formula  symmetry  theory  remark  result  expt.
Pd3P2S8  P-3m1  RPBE  it relaxed far from the starting structure  lattice constant a 7.408 Å; lattice constant c 10.887 Å  a = 6.836, c = 7.239 Å (trigonal, single crystal)
AlH3  R-3c  BLYP  -  volume 10 Å³/atom  AlH3 (Pnnm): volume 9.52 Å³/atom (293 K, diffraction)
La10OSe14  I41/acd  B3LYP  -  calculated least direct gap 2.84 eV  -
LiMgVO4  Cmcm  r2SCAN+D3  -  static permittivity 9  static permittivity 9.1 (microwave dielectric measurement)
CsCl-type TlCl  -  r2SCAN+rVV10  -  cohesive energy 3.05 eV per atom  cohesive energy 121.7 kcal/mol, or 2.639 eV per atom
Cd4As2I3  Pa-3  r2SCAN+D3  -  volume 31 Å³/atom  volume 30.46 Å³/atom (diffraction)
CsTi3Bi5  P6/mmm  PBEsol  -  elastic constant C33 19.6 GPa; elastic constant C44 10.7 GPa; elastic constant C66 25.4 GPa  -
LaCuOTe  P4/nmm  r2SCAN0  -  calculated band gap 3.2 eV  band gap 2.4 eV (indirect)
EuWO4  I41/a  revPBE+D3  D3 may have made this false  volume 14 Å³/atom  -
YbCl2  Pbca  PET-OMATPES (a learned potential that was trained on r2SCAN), at its own relaxed structure and not DFT's  -  energy of formation -2.6 eV/atom  formation enthalpy -191.1 kcal/mol (298 K)
Fe2P-type Pt2Ge  P-62m  vdW-DF-cx  -  lattice constant a 6.765 Å; lattice constant c 3.476 Å  a = 6.67, c = 3.52 Å (C22)
zircon-type YAsO4  I41/amd  r2SCAN+D3  -  energy of formation -2.7 eV/atom  -
rock-salt NaBr  Fm-3m  LAK  -  lattice constant a 5.910 Å  a = 5.96 Å (cubic, single crystal)
C15 GdFe2  -  revPBE+D3  -  volume 15 Å³/atom  -
chalcopyrite ZnSnAs2  -  revPBE+D3  -  calculated least direct gap 0.08 eV  band gap 0.73 eV (chalcopyrite, at Γ)
MnNb2O6  Pbcn  r2SCAN+U  -  lattice constant a 14.459 Å; lattice constant b 5.786 Å; lattice constant c 5.080 Å  a = 14.424, b = 5.761, c = 5.084 Å (diffraction, on the paper's own axes)